DFT results

crystal & space group & theory & atomic volume [Å3/atom] & experiment \\
\hline
Na2Gd3F11 & P1 & DFT-PBE & 14.4 & - \\
Ba2CdAs2 & Cmc21 & DFT-r2SCAN & 32.9 & volume = 32.18 Å³/atom (150 K, diffraction) \\